Simulation summary

Compound & Space group & Case & Functional & Remark & Result & experiment \\
\hline
ordered Mo$_{0.5}$W$_{0.5}$Se$_{0.75}$S$_{1.25}$ & Cm, #8 & - & optB88-vdW & doubtful: it includes the strain energy of another functional's geometry & enthalpy of mixing ΔH$_{mix}$ from the P$\bar{6}$m2 end members MoWSe$_4$ and MoWS$_4$ -1.611 meV atom⁻¹ & - \\
CaAlSi & P4/nmm & - & PET-OMat-S (machine-learned potential) & - & wavenumber of the lowest-lying optical phonon at the Brillouin zone centre (negative if imaginary) 134.5 cm-1 & - \\
ordered Mg$_{0.5}$Cd$_{0.5}$SiS$_3$ & R3, #146 & - & r2SCAN meta-GGA & - & cell volume per atom 18 Å3/atom & - \\
LiGaTe2 & P-4m2 & - & DFT (PBEsol) & - & cell volume per atom 29 Å3/atom & - \\
ordered GeZr$_{0.5}$Ti$_{0.5}$O$_4$ & Imm2, #44 & - & HSE06 hybrid DFT & - & calculated energy gap 3.4 eV & - \\
ordered Ga$_{1.5}$Al$_{0.5}$NAs & Cmm2, #35 & - & HSE06 hybrid DFT & - & E$_{form}$ -0.3 eV/atom & - \\
VP$_2$ (vanadium diphosphide) & C2/m, #12 & - & r2SCAN meta-GGA & - & wavenumber of the lowest-lying optical phonon at the Brillouin zone centre (negative if imaginary) 223.8 cm-1 & - \\
Ti2NiAl8 & P4/mmm & - & DFT-LDA & - & E$_{form}$ -0.4 eV/atom & - \\
MoTaNbC3 & P4mm & - & DFT (PBEsol) & without LO-TO splitting & maximum zone-center phonon frequency (no LO-TO splitting) 650 cm-1 & - \\
VRh2Pt & Ama2 & - & WC & - & DOS within ~0.2 eV of E$_F$ 0.765 states/eV per atom & - \\
Ba$_2$MnO$_3$ & Immm, #71 & using the Sr$_2$MnO$_3$ cell parameters & DFT (PBEsol) & - & wavenumber of the lowest-lying optical phonon at the Brillouin zone centre (negative if imaginary) 105.0 cm-1 & - \\
TiS$_2$ (titanium disulfide) & I4/m, #87 & - & PET-OMat-S (machine-learned potential) & - & mean κ$_{lat}$ (T = 300 K) 2.985 W/(m K); κ$_L$ perpendicular to c at 300 K 1.873 W/(m K); c-axis lattice thermal conductivity at 300 K 5.210 W/(m K); average κ$_L$ at 300 K (isotopically pure) 2.992 W/(m K) & TiS2 (CdI2 type, P-3m1): thermal conductivity = 4.21 W/(m K) (single crystal, along c, 300 K, lattice part, near-stoichiometric); TiS2 (P-3m1): thermal conductivity = 2.3 W/(m K) (polycrystal, 300 K, less the electrons' part), thermal conductivity = 4.2 W/(m K) (single crystal, 3.4e+20 carriers per cm³, in the basal plane, 300 K, n-type, lattice part, electronic part subtracted by Wiedemann-Franz, parallel thermal conductance) \\
Al2PSb & R3m & at 4 GPa & MS-B86bl & - & cell volume per atom 24 Å3/atom & - \\
SrSe$_3$ & Pc, #7 & - & MS-PBEl & - & cell volume per atom 30 Å3/atom & - \\
MnGaGe & P4/nmm, #129 & +2.25% [110]/[001] shear strain & PBEsol+SOC & - & DOS within ~0.2 eV of E$_F$ 0.486 states/eV per atom; maximum site-projected spin moment 2.333 μ_B; max. abs. orbital moment on a single atom 0.020 μ_B & unstrained MnGaGe (Cu2Sb type, P4/nmm): ordered moment = 1.66 μB (for Mn, M(I) site) \\
Rb$_2$LaYO$_4$ & P2/m, #10 & - & CAM-B3LYP & - & cell volume per atom 19 Å3/atom & - \\
LuScB2O6 & R-3 & +1% uniaxial strain along [0001] & r2SCAN meta-GGA & without LO-TO splitting & maximum zone-center phonon frequency (no LO-TO splitting) 1242 cm-1 & - \\
YRuAl & P$\bar{6}$m2, #187 & - & WC & - & DOS within ~0.2 eV of E$_F$ 0.651 states/eV per atom; average electron speed at the Fermi level 4.570 10⁵ m/s & - \\
Ca$_2$P$_2$O$_7$ (calcium pyrophosphate) & C2/m, #12 & - & HSE06 hybrid DFT & without LO-TO splitting & maximum zone-center phonon frequency (no LO-TO splitting) 1121 cm-1 & - \\
Al4CO4 & Cmc21 & +0.5% biaxial strain in the (001) plane & MS-PBEl & - & calculated energy gap 4.3 eV & - \\
AuAl & P$\bar{6}$m2, #187 & - & DFT (PBEsol) & - & DOS within ~0.2 eV of E$_F$ 0.291 states/eV per atom; average electron speed at the Fermi level 11.37 10⁵ m/s; C$_{11}$ 98.70 GPa; C$_{12}$ 112.8 GPa; C$_{13}$ 99.24 GPa; C$_{33}$ 224.2 GPa & - \\
hexagonal beryllium nitride & - & +2.4% (0001) biaxial strain, out-of-plane dimension fixed & HSE06 hybrid DFT & - & average nearest-neighbour interatomic distance 1.701 Å; minimum first-shell distance around Be 1.666 Å; maximum distance from Be to its first-shell neighbors 1.836 Å & - \\
VNi2Si3 & P-4m2 & - & r2SCAN+rVV10 & - & cell volume per atom 13 Å3/atom & - \\
Mg$_3$Pt$_2$Au & P4/mmm, #123 & - & r2SCAN meta-GGA & - & DOS within ~0.4 eV of E$_F$ 0.240 states/eV per atom & - \\